Calculated properties

| Formula | Symmetry | Case | expt. | Functional | Result |
|---|---|---|---|---|---|
| tetrataenite (FeNi) | - | - | FeNi (alloy, Fm-3m): saturation moment per atom = 1.64 μB (magnetic induction) | WC | net moment 1.56 μB/atom |
| C4H5BrClN3 | P-1 | - | - | r2SCAN+D3(BJ) | calculated band gap 2.58 eV |
| C4CoY3 | C2/m | - | - | DFT-PBEsol | bulk modulus 126 GPa |
| As4Ga4HgSe | R3m | +2.4% uniaxial strain along [1-100] | - | DFT-r2SCAN | calculated band gap 0.36 eV |
| ZrGaZn2 | I4/mmm | - | - | DFT-r2SCAN | density 7.165 g/cm³; mean distance to the nearest neighbour 2.811 Å; lattice constant a 3.976 Å; lattice constant c 8.556 Å; mean distance from the Zn site to its 12 nearest neighbours 2.884 Å |
| Al2Rh2Sn | P-3m1 | - | - | DFT-PBEsol | bulk modulus 157 GPa |
| CoNi | Pmma | at 20 GPa | CoNi (alloy, Fm-3m) at ambient pressure: ordered moment = 1.8 μB (for Co, neutron diffuse scattering) | DFT-HSE06 | density of states within about 0.2 eV of the Fermi level 0.340 states/eV per atom; spin polarisation near the Fermi level -43.94 %; largest spin moment on one atom 2.136 μB |
| CaPbTe2 | P4/mmm | - | - | DFT-HSE06 | calculated smallest direct gap 1.359 eV |
| Zr2Mn6B | Fm-3m | - | - | PBEsol+DMFT | calculated band gap 0.00 eV |
| GaIn2Se2Te | Cm | - | - | N12 | mean electron mass 0.10 m_e |
| Cs2H6MnNa | P-3m1 | - | - | AM05 | calculated band gap 0.00 eV |
| Cd3SnF2 | Cmcm | at 1 GPa | - | DFT (LDA) | calculated band gap 0.00 eV |